DFT results

crystal	space group	case	method	result	observed
zinc-blende InP	F-43m	-	DFT-PBEsol	length of lattice vector a 5.879 Å; theoretical density 4.766 g/cc; avg. NN distance rNN 2.546 Å; average distance from P to its 4 nearest neighbors 2.546 Å	a = 5.869 Å (sphalerite, 298 K), density 4.787 g/cm³ (300 K)
monoclinic ScAl3N4	Cm	point defect Mg_Sc (site 2 of 2), 1 of 4 replaced	DFT-PBE	length of lattice vector a 21.16 Å; lattice parameter b 3.213 Å; cell length c 5.606 Å; average of the 4 shortest interatomic distances from the doping site 2.055 Å; volumetric strain based on volume per atom -0.629 %	-
rhombohedral SrTiO3	R3m	point defect Bi_Ti, 1 of 7 replaced	DFT-PBE	length of lattice vector a 5.668 Å; cell length c 6.988 Å; average of the 6 shortest interatomic distances from the doping site 2.184 Å; volumetric strain based on volume per atom 5.324 %	-
AuCu3Sn4	P-3m1	-	DFT-PBEsol	length of lattice vector a 4.175 Å; cell length c 10.23 Å; theoretical density 9.271 g/cc; avg. NN distance rNN 2.605 Å; shortest interatomic distance 2.468 Å	-
orthorhombic ZrNiSi2	Pmn21	-	DFT-PBE	length of lattice vector a 3.881 Å; lattice parameter b 5.715 Å; cell length c 5.227 Å; theoretical density 5.904 g/cc; avg. NN distance rNN 2.467 Å; shortest interatomic distance 2.368 Å	-
cubic ZnSe	-	point defect Al_Zn, 1 of 16 replaced	DFT-PBE	length of lattice vector a 5.773 Å; average of the 4 shortest interatomic distances from the doping site 2.456 Å; volumetric strain based on volume per atom 1.776 %	-
FeB-type HfSi	Pnma	-	DFT-PBEsol	length of lattice vector a 6.832 Å; lattice parameter b 3.760 Å; cell length c 5.204 Å; theoretical density 10.27 g/cc; avg. NN distance rNN 2.569 Å; shortest interatomic distance 2.451 Å	a = 6.889, b = 3.772, c = 5.223 Å (diffraction, on the paper's own axes), density 10.27 g/cm³ (FeB type)
tetragonal LaAlO3	I4/mcm	point defect Ba_La, 25% Ba-doped	DFT-PBEsol	length of lattice vector a 5.385 Å; cell length c 7.612 Å; average of the 12 shortest interatomic distances from the doping site 2.738 Å; volumetric strain based on volume per atom 1.999 %	-
hexagonal BaPt5	P6/mmm	point defect Ag_Pt (6-fold site), 10% Ag-doped	DFT-r2SCAN	length of lattice vector a 5.589 Å; cell length c 4.348 Å; average of the 6 shortest interatomic distances from the doping site 2.743 Å; volumetric strain based on volume per atom 1.005 %	-
half-Heusler YPtBi	-	-	DFT-r2SCAN	length of lattice vector a 6.703 Å	a = 6.65 Å (half-Heusler, powder X-ray diffraction)
trigonal InGaSe2	P3m1	-	PBE+D3(BJ)	length of lattice vector a 3.897 Å; cell length c 16.29 Å; theoretical density 5.309 g/cc; avg. NN distance rNN 2.571 Å; average interlayer distance d 8.145 Å	-
Pb4SSeTe2	Fmmm	Cl substituting for S, 25% Cl	DFT-PBE	length of lattice vector a 8.985 Å; lattice parameter b 12.83 Å; cell length c 17.92 Å; average of the 6 shortest interatomic distances from the doping site 3.272 Å; volumetric strain based on volume per atom 1.054 %	-